* rutile CrO₂ (space group P4₂/mnm, #136), In_Cr, substitution level 1/8: DFT (PBEsol) near-Fermi-level density of states (DOS, window half-width ≈ 0.4 eV) 0.367 states/eV per atom, net magnetic moment of the simulation cell (spin only) 13 μB, largest local spin magnetic moment μ_spin 1.706 μB
* B₂NP (112̄0) surface (space group P3m1, #156), 10.1 Å slab: hybrid DFT (HSE06) VBM depth below vacuum 4.93 eV
* Al₂CS (112̄0) surface (space group P3m1, #156), 8.6 Å slab: HSE06@PBE electron affinity 3.02 eV
* WMoS4 (space group Pm): DFT (LDA) calculated VBM–CBM gap 0.78 eV [experiment: WMoS4 (alloy, P63/mmc): band gap = 1.4 eV (photoluminescence at ambient conditions)]
* ScInGaN₃ (space group P3m1, #156): DFT (PBEsol) static relative permittivity 47.0
* D022 NbAl₃, Ge_Al (site 2 of 2), substitution level 1/27: DFT (r2SCAN) near-Fermi-level density of states (DOS, window half-width ≈ 0.4 eV) 0.129 states/eV per atom
* HfO₂ (space group P4₂/nmc, #137): AM05 (remark: doubtful: it includes the strain energy of another functional's geometry) ΔEf -3.48 eV per atom [experiment: HfO2 (phase not stated): formation enthalpy = -1094 kJ/mol]
* CrCl₃ (space group P3₂12, #153), two-dimensional structure, 2L: rev-vdW-DF2 VBM depth below vacuum 6.75 eV
* TiAl2 (space group Cmmm), (100) surface, 7.8 Å film: DFT (r2SCAN) (remark: doubtful: it includes the strain energy of another functional's geometry) surface formation energy 1.90 J m⁻²
* CoNiSi₄ (space group Fddd, #70): DFT (PBE) near-Fermi-level density of states (DOS, window half-width ≈ 0.4 eV) 0.203 states/eV per atom
* PbSi9 (space group R3m): MACE-MPA-0 (machine-learned potential) mean atomic volume 22.2 Å^3/atom
* Hf₄Zr₃Al (space group P6̄m2, #187): SevenNet-0 (machine-learned potential) Debye temperature from elastic constants 139.9 K
* LaEuVPO₈ (space group I4̄m2, #119): PET-OMat-S (machine-learned potential) mean atomic volume 14.6 Å^3/atom
* YInSc₄Ga₂N₈ (space group C222, #21): DFT (PBEsol) (remark: doubtful: it includes the strain energy of another functional's geometry) ΔEf -1.20 eV per atom
* PtS2 (space group P-3m1), sheet, 3 layers: r2SCAN+rVV10 (remark: doubtful: it includes the strain energy of another functional's geometry) energy of cleavage 0.29 J m⁻²
* Mg14AlBi (space group P-6m2), neutral Al interstitial, 32-atom cell: DFT (PBE) near-Fermi-level density of states (DOS, window half-width ≈ 0.4 eV) 0.405 states/eV per atom
* TaTi₂C₃ (010) surface (space group Immm, #71), 8.8 Å slab: DFT (PBEsol) (remark: doubtful: it includes the strain energy of another functional's geometry) surface formation energy 1.85 J m⁻²
* ordered Sc₀.₅Al₀.₅N (space group P6̄m2, #187): hybrid DFT (HSE06) calculated minimum vertical band gap 3.100 eV
* ordered PbS₀.₅Se₀.₅ (110) surface (space group P4mm, #99), 18.4 Å slab: DFT (LDA) electron affinity 3.95 eV
* WZ AlAs (112̄0) surface, 12.0 Å slab: DFT (PBEsol) electron affinity 3.93 eV [experiment: AlAs (F-43m): electron affinity = 3.5 eV (approximate value)]
* hcp Re (space group P63/mmc): DFT (PBE) (remark: doubtful) avg. Fermi velocity vF 4.999 10⁵ m/s
* ordered Hf₀.₂₅Zr₀.₂₅Ti₀.₅O₂ (space group I4̄m2, #119), neutral Va_Ti (site 2 of 2), 36 atoms per supercell, pure elements as reference: PW91 (remark: doubtful: it includes the strain energy of another functional's geometry) E_f 14.41 eV
* SnGe₂N₄ (space group P2₁/m, #11): DFT (PBEsol) average electron effective mass 0.19 m₀
* Ta6In5 (space group P63/mmc), neutral In vacancy (next to 2 In and 6 Ta), 44-atom cell: DFT (PBE) (remark: doubtful: the average over energy may be far from the value at the Fermi level itself, and can even change the other way) near-Fermi-level density of states (DOS, window half-width ≈ 0.4 eV) 0.567 states/eV per atom
* ordered In₀.₅Ga₀.₅As₀.₅Sb₀.₅ (space group P3m1, #156): DFT (LDA) cell length a 4.253 angstrom, cell length c 7.087 angstrom
* gamma-MoC (112̄0) surface, 8.7 Å slab: DFT (r2SCAN) near-Fermi-level density of states (DOS, window half-width ≈ 0.2 eV) 0.420 states/eV per atom
* KNa2N9 (space group C2/m): DFT (LDA) hole effective mass (harmonic mean over directions) 2.093 m₀
* Fe (001) surface (space group Fm3̄m, #225), 7.3 Å slab: DFT (PBEsol) work function φ 4.89 eV [experiment: Fe (Im-3m): work function = 4.67 eV ((001) face)]
* wurtzite ZnS (space group P63mc): DFT (PBEsol) ΔEf -0.81 eV per atom [experiment: ZnS (sphalerite, F-43m): formation enthalpy = -205.98 kJ/mol, or -1.0674 eV/atom (298.15 K)]
* rock-salt ZrN (space group Fm-3m), (110) surface, 6.5 Å film: PET-OMat-S (machine-learned potential) surface formation energy 2.31 J m⁻²
* Na₇Al₃O₈ (space group P1̄, #2), neutral Va_Al (site 1 of 3), calculated in a cell of 36 atoms: DFT (PBEsol) calculated largest energy gap near the Fermi level 2.330 eV, calculated occupied-unoccupied gap 0.021 eV
* stibiocolumbite (SbNbO₄), neutral Va_Sb, 48 atoms per supercell, pure elements as reference: DFT (r2SCAN) E_f 5.57 eV